Computed values

Q: What does HSE06 give for a 2D slab of HfSnS2Se2 (-2% uniaxial strain in its plane, at right angles to a shortest lattice vector)?
A: The calculated smallest valence-to-conduction band gap at the same k-point is 1.204 eV.

Q: What does LDA give for Sc3AlIn2N6 (P31m) (on the lattice of Ga3AlIn2N6)?
A: The calculated smallest valence-to-conduction band gap at the same k-point is 2.427 eV.

Q: What does HSE06@PBE give for ordered Mg0.5Zn0.5O (#8)?
A: The calculated smallest valence-to-conduction band gap at the same k-point is 3.890 eV.
Experiment gives Mg0.5Zn0.5O (alloy, P63mc) a band gap of 4.5 eV (film).

Task: estimate the PBE result for ZrO2 (#12).
Answer: calculated smallest valence-to-conduction band gap at the same k-point 4.568 eV
As measured, ZrO2 (monoclinic, P21/c) has a smallest direct gap of 5.3 eV (electron energy loss spectroscopy).

Task: estimate the GW (G0W0@PBE) result for BiSbS3 (#160) (remark: doubtful: differences from other cells or methods may come from unequal k-meshes, smearings or other settings).
Answer: calculated smallest valence-to-conduction band gap at the same k-point 0.646 eV

Q: What does PBEsol give for wurtzite AlSb?
A: The calculated smallest valence-to-conduction band gap at the same k-point is 0.985 eV.
Measurements on AlSb (cubic) find a smallest direct gap of 2.3 eV (4.2 K, at the Γ point).

Task: estimate the PBE+D3(BJ) result for TlCu7O4 (#12).
Answer: calculated smallest valence-to-conduction band gap at the same k-point 0.489 eV

Task: estimate the PBE+D3(BJ) result for CaCl2-type CaBr2 (#58).
Answer: calculated smallest valence-to-conduction band gap at the same k-point 4.545 eV

Task: estimate the HSE06 result for Pb4S3Se (R-3m).
Answer: calculated smallest valence-to-conduction band gap at the same k-point 0.681 eV

Q: What does PBEsol give for ordered Li0.8Na0.2F (#139) (+3.38% shear strain between [001] and [100])?
A: The calculated smallest valence-to-conduction band gap at the same k-point is 7.798 eV.

Task: estimate the GW (G0W0@PBEsol) result for anatase TiO2 (+0.5% uniaxial strain along [110]).
Answer: calculated smallest valence-to-conduction band gap at the same k-point 3.937 eV
In experiments on unstrained TiO2 (anatase, I41/amd), the smallest direct gap is 3.5 eV.

Task: estimate the GW (G0W0@PBE) result for wurtzite MgO (+2% biaxial strain in the (10-10) plane, other dimensions held).
Answer: calculated smallest valence-to-conduction band gap at the same k-point 5.313 eV
Experiment gives unstrained MgO (Fm-3m) a band gap of 8.0 eV (probably optical gap).

Task: estimate the PBEsol result for KLaZr2O6 (P4/mmm) (at 2.5 GPa).
Answer: calculated smallest valence-to-conduction band gap at the same k-point 3.183 eV

Q: What does HSE06@PBE give for YInGa2N4 (P2/m) (remark: doubtful: the step to a band edge, which was taken from another method's bands, may not hold here)?
A: The calculated smallest valence-to-conduction band gap at the same k-point is 1.272 eV.

Q: What does GW (G0W0@PBE) give for rock-salt KCl (#225)?
A: The calculated smallest valence-to-conduction band gap at the same k-point is 8.182 eV.
Experimentally, it has a band gap of 8.7 eV (single crystal, direct).

Q: What does r2SCAN+rVV10 give for BaPbTi2O6 (#25) (+0.8% biaxial strain in the (010) plane)?
A: The calculated smallest valence-to-conduction band gap at the same k-point is 2.528 eV.